{"compound": "ZrHf3N4O2", "space_group": "Amm2, No. 38", "method": "r2SCAN", "formation energy [eV per atom]": -2.50}
{"compound": "Fe2Ta", "space_group": "Fd-3m, No. 227", "method": "PET-OMat-S (machine-learned potential)", "lowest optical phonon at the zone centre (negative if imaginary) [cm⁻¹]": 123.5}
{"compound": "MgZrSi2O7", "space_group": "C2", "method": "MACE-MPA-0 (machine-learned potential)", "lowest optical phonon at the zone centre (negative if imaginary) [cm⁻¹]": 101.2}
{"compound": "Cs3SF", "space_group": "Pm-3m, No. 221", "system": "lattice parameters set to Rb3SF values", "method": "GW (G0W0 from r2SCAN)", "extinction coefficient at 589 nm": 0.000}
{"compound": "CrAl3", "space_group": "I4/mmm", "system": "-1% uniaxial strain along [001]", "method": "PBEsol", "remark": "not the ground state", "density of states within about 0.2 eV of the Fermi level [states/eV per atom]": 0.500, "spin polarisation near the Fermi level [%]": 19.31, "largest spin moment on one atom [μB]": 2.074, "magnetocrystalline anisotropy (positive for an easy axis) [meV/atom]": 0.008, "magnetocrystalline anisotropy per volume (positive for an easy axis) [MJ/m³]": 0.089, "orbital moment of the most magnetic element [μB]": -0.006}
{"compound": "NiAs-type NbS", "method": "WC", "density of states within about 0.2 eV of the Fermi level [states/eV per atom]": 0.667, "mean Fermi velocity [10⁵ m/s]": 5.379}
{"compound": "SnPb3S4", "space_group": "Pmn21, No. 31", "method": "r2SCAN", "calculated smallest direct gap [eV]": 0.629}
{"compound": "Zr3Se2Te4", "space_group": "P-3m1, No. 164", "method": "r2SCAN+rVV10", "formation energy [eV per atom]": -1.22}
{"compound": "rock salt TlCl", "system": "(110) in-plane biaxial strain of +1%", "method": "AM05", "energy relative to the unstrained cell [meV/atom]": 0.629, "mean in-plane stress, positive in tension [GPa]": 0.293}
{"compound": "CuLi2Sr", "space_group": "Cmcm, No. 63", "method": "r2SCAN", "bulk modulus [GPa]": 22}
{"compound": "Fe2Ca3O5I2", "space_group": "I4/mmm, No. 139", "method": "MACE-MPA-0 (machine-learned potential)", "bulk modulus [GPa]": 49}
{"compound": "TaY2N3O", "space_group": "Immm, No. 71", "method": "HSE06", "calculated band gap [eV]": 1.21}
{"compound": "cubic perovskite BaNbO3", "space_group": "Pm-3m", "system": "+1% biaxial strain in the (111) plane", "method": "r2SCAN", "density of states within about 0.2 eV of the Fermi level [states/eV per atom]": 0.257, "energy relative to the unstrained cell [meV/atom]": 2.384, "mean in-plane stress, positive in tension [GPa]": 3.054}
{"compound": "LaInHgS3", "space_group": "Cmcm", "system": "+1% uniaxial strain along [100]", "method": "PBEsol", "hole mass (harmonic mean over directions) [m_e]": 0.512, "energy relative to the unstrained cell [meV/atom]": 0.230, "uniaxial stress, positive in tension [GPa]": 0.286}
{"compound": "CSe2", "space_group": "P42/mnm, No. 136", "system": "at a pressure of 0.5 GPa", "method": "B1WC", "calculated smallest direct gap [eV]": 3.141}
{"compound": "InCdSbTe", "space_group": "R3m, No. 160", "method": "LDA", "bulk modulus [GPa]": 49}
{"compound": "ZnAg2Ba2O2Se2", "space_group": "I4/mmm, No. 139", "method": "r2SCAN+D3(BJ)", "remark": "doubtful", "mean electronic relative permittivity": 6.561, "long-wavelength refractive index (mean over directions)": 2.562}
{"compound": "HfO3", "space_group": "Cmcm, No. 63", "system": "(010) in-plane biaxial strain of +1%", "method": "r2SCAN+D3(BJ)", "volume [Å³ per atom]": 11.7}
{"compound": "TaYBa2O6", "space_group": "P4/mmm, No. 123", "method": "MACE-MPA-0 (machine-learned potential)", "remark": "without LO-TO splitting", "highest zone-center phonon frequency [cm⁻¹]": 771}
{"compound": "NiV11", "space_group": "Immm, No. 71", "method": "PET-OMat-S (machine-learned potential)", "formation energy [eV per atom]": -0.05}
{"compound": "Hf2CAs", "space_group": "P63/mmc, No. 194", "system": "(0001) in-plane biaxial strain of +2%", "method": "PBEsol", "density of states within about 0.2 eV of the Fermi level [states/eV per atom]": 0.485, "energy relative to the unstrained cell [meV/atom]": 9.147, "mean in-plane stress, positive in tension [GPa]": 5.126}
{"compound": "ordered Ba0.5Ca0.5Si2", "space_group": "P6/mmm, No. 191", "method": "PBEsol", "volume [Å³ per atom]": 22.0}
{"compound": "Ti2Cr", "space_group": "I4/mmm", "method": "PBEsol", "formation energy [eV per atom]": 0.05}
{"compound": "N", "space_group": "P63/mmc", "system": "-1% biaxial strain in the (0001) plane", "method": "LDA", "calculated smallest direct gap [eV]": 6.268, "measured": "N2 (Pa-3): optical gap = 8.5 eV (film, 6 K, VUV absorption)"}